cubic ZnS | WC | cell volume per atom: 19 Å³ per atom [expt.: volume = 20.51 Å³/atom (diffraction)]
antifluorite Rb₂S, -0.8% equibiaxial strain in (001) | DFT (PBEsol) | cell volume per atom: 37 Å³ per atom [expt.: unstrained Rb2S (Fm-3m): volume = 37.31 Å³/atom (diffraction)]
AuIn2 in Fm-3m, -2% uniaxial strain along [110] | DFT (PBE) | cell volume per atom: 25 Å³ per atom [expt.: unstrained AuIn2 (Fm-3m): volume = 22.91 Å³/atom (diffraction)]
LaAuGe in P6₃mc, No. 186 | PET-OMAD-S (machine-learned potential) | cell volume per atom: 23 Å³ per atom [expt.: volume = 23.45 Å³/atom (diffraction)]
TiNbCN in I41md | DFT (PBE) | cell volume per atom: 11 Å³ per atom
GeSiC₂ in P-4m2, No. 115, -0.5% [001] uniaxial strain | vdW-DF-cx | cell volume per atom: 11 Å³ per atom
GaAl₃N₄ in P-4m2, No. 115, +3% [001] uniaxial strain | PET-OMAD-S (machine-learned potential) | cell volume per atom: 11 Å³ per atom
bcc Ta | r2SCAN meta-GGA | cell volume per atom: 18 Å³ per atom [expt.: volume = 18.01 Å³/atom (diffraction)]
B2 WMo in Pm-3m | optB86b-vdW | cell volume per atom: 16 Å³ per atom
Li in Fm-3m | SevenNet-0 (machine-learned potential) | cell volume per atom: 20 Å³ per atom [expt.: volume = 21.35 Å³/atom (diffraction)]
MgZnO2 in P3m1, -1.5% biaxial strain in the (0001) plane | DFT (PBEsol) | cell volume per atom: 12 Å³ per atom
RuO2 in P42/mnm | GFN1-xTB (tight binding) | cell volume per atom: 11 Å³ per atom [expt.: volume = 10.45 Å³/atom (diffraction)]